hexagonal Nb2SiB (P6_3/mmc) by BEEF-vdW -> volume 14.5 Å^3/atom
orthorhombic VNi3 (Pmmn) by PET-OMat-S (machine-learned potential) -> volume 11.2 Å^3/atom [experimental value: VNi3 (I4/mmm): volume 11.14 Å³/atom (diffraction)]
orthorhombic Y2MnRh2 (Immm) by GGA-PBEsol -> volume 19.3 Å^3/atom
Ta3Rh (Pm-3n) by r²SCAN -> volume 17.0 Å^3/atom
monoclinic La2AgAuO4 (P2), superlattice with 2/2 periodicity by HSE -> volume 18.3 Å^3/atom
rhombohedral SbInO3 (R3c) by GGA-PBEsol -> volume 15.0 Å^3/atom
cubic BaSnO3 (Pm-3m) by GGA-PBEsol -> volume 14.0 Å^3/atom [experimental value: volume 13.87 Å³/atom (diffraction)]
wurtzite GaN (P6_3mc) by r2SCAN+D4 -> volume 11.3 Å^3/atom [experimental value: volume 11.52 Å³/atom (diffraction)]
2H-WTe2 (P6_3/mmc) by rev-vdW-DF2 -> volume 25.5 Å^3/atom
orthorhombic ordered Pd2AgAl0.5Ga0.5 (Pmmm), superlattice with 1/1 periodicity by HSE -> volume 15.3 Å^3/atom
orthorhombic HfRuGe (Pnma) by HSE -> volume 16.4 Å^3/atom
rhombohedral HfTiC (R-3m), superlattice with 2/2 periodicity by PET-OMAD-S (machine-learned potential) -> volume 14.6 Å^3/atom